Computed values

lead chloride (PbCl4) (C2/c), pressurized to 3 GPa by MACE-MPA-0+D3(BJ) (machine-learned potential) => volume per atom 25.8 Å^3/atom; vs observed: PbCl4 (C2/c) at ambient pressure: volume 30.40 Å³/atom (150 K, diffraction)
intermetallic Ba2Pd3 (Immm) by r2SCAN => electronic DOS in a window of about ±0.2 eV centered on the Fermi energy 0.286 states/eV per atom, shear modulus (VRH average) 19.15 GPa, E_VRH 51.74 GPa, Poisson's ratio (Voigt–Reuss–Hill average) 0.351, v_L (polycrystal) 3.279 km/s, polycrystalline shear wave velocity 1.571 km/s
TaGeSe2 (P-6m2) by PBEsol => lowest optical phonon frequency at Γ (imaginary shown as negative) 43.03 cm-1
rhodium palladium oxide (RhPdO2) (R-3m), [11-20] axis strained by -3%, remaining dimensions unchanged by PET-OMat-S (machine-learned potential) => elastic strain energy 8.073 meV/atom, uniaxial stress (tension positive) -7.170 GPa
CsLiSe (P4/nmm) by rev-vdW-DF2 (remark: without LO-TO splitting) => ω_max(Γ) 345 cm-1
lithium oxide (Li2O) (P42/mnm) by HISS => calculated energy gap 6.00 eV; vs observed: Li2O (Fm-3m): band gap 8.0 eV (single crystal)
In6SbPTe4 (C2/m) by r2SCAN => K_0 52 GPa
ordered Zr0.5Ti0.5 (P-3m1), (2+2) SL by EAM (force field) => volume per atom 20.6 Å^3/atom